Simulation summary

| formula | symmetry | system | theory | remark | volume per atom [A^3/atom] | measured |
|---|---|---|---|---|---|---|
| Ag₂PbCl₄ | C2/m, monoclinic | - | GFN1-xTB (tight binding) | - | 26.1 | - |
| Ta₄Ni₃ | P6/mmm, hexagonal | - | OFR2 | - | 14.4 | - |
| ScTiRh | P-62m, hexagonal | - | OFR2 | - | 17.7 | - |
| TaNb₂C₂ | Immm, orthorhombic | - | DFT-PBEsol | - | 12.8 | - |
| LiHTe | Ama2, orthorhombic | - | optPBE-vdW | - | 23.6 | - |
| Rb₂CsKAg₄Te₄ | C2/m, monoclinic | - | DFT-HSE06 | - | 35.5 | - |
| BeAg₂SnSe₄ | I-4, tetragonal | - | SOGGA | - | 23.5 | - |
| Na₄Br₃Cl | Amm2, orthorhombic | - | DFT-r2SCAN | - | 34.8 | - |
| Mn6SiGe2 | P-62m | - | DFT-HSE06 | doubtful | 15.8 | - |
| NbV2Mn3Al6 | Imm2 | - | MACE-MPA-0 (machine-learned potential) | - | 13.3 | - |
| CuSc₃As₂Te₂ | P-4m2, tetragonal | - | SevenNet-l3i5 (machine-learned potential) | - | 29.9 | - |
| In₈P₇As | F-43m, cubic | - | DFT-PBEsol | - | 25.7 | - |
| PbLaAgSeTe₂ | Cmcm, orthorhombic | - | DFT-r2SCAN | - | 30.4 | - |
| L12 FePd₃ | - | (110) in-plane biaxial strain of +3% | DFT (LDA) | - | 14.1 | - |
| Zr₈SiGe₃ | P422, tetragonal | - | TM | - | 19.6 | - |
| ScTiFe₄ | F-43m, cubic | - | r²SCAN+rVV10 | doubtful | 13.8 | - |
| Hf₃Ge₃N₈ | R-3m, rhombohedral | (11-20) in-plane biaxial strain of -3% | SevenNet-0 (machine-learned potential) | - | 11.5 | - |
| TiSi₂C₃ | P3m1, trigonal | - | MS0 | - | 11.3 | - |
| TaNi₆Sn | P4/mmm, tetragonal | (110) in-plane biaxial strain of +1% | DFT-PBEsol | - | 12.3 | - |
| Cd₂Sn₃O₈ | C2/m, monoclinic | pressurized to 1.5 GPa | vdW-DF2 | - | 15.1 | - |
| Rb2NaCdF6 | Fm-3m | - | DFT-PBEsol | - | 16.6 | - |
| ZnCdTe2 | P-4m2 | - | DFT (LDA) | - | 30.3 | - |
| Zn₂Y₆Ga₃Si | I4mm, tetragonal | - | HSE12+SOC | - | 22.5 | - |
| BiInSb₂S₆ | Cm, monoclinic | pressurized to 8 GPa | PET-OMat-S+D3(BJ) (machine-learned potential) | - | 20.8 | - |
| aluminum arsenide | P4₂/mnm, tetragonal | - | DFT-r2SCAN | - | 23.9 | AlAs (F-43m): volume = 22.67 Å³/atom (diffraction) |
| YAl₃O₆ | R-3, rhombohedral | - | r²SCAN+D3(BJ)-ATM | - | 10.4 | - |
| Ti₃HfCN₃ | P4/mmm, tetragonal | - | DFT-PBEsol | - | 10.1 | - |
| BaMg2N2 | P-3m1 | at 3 GPa | MS-B86bl | - | 15.5 | - |
| C₂INO | P-1, triclinic | - | DFT (LDA) | - | 18.8 | - |
| CsRb2KF4 | Imm2 | - | PBE0 | - | 24.3 | - |
| Hf₂TiSSe₅ | Cm, monoclinic | - | r²SCAN+D3(BJ)-ATM | - | 23.9 | - |
| BaPtSe | P6₃/mmc, hexagonal | - | DFT-r2SCAN | - | 25.8 | - |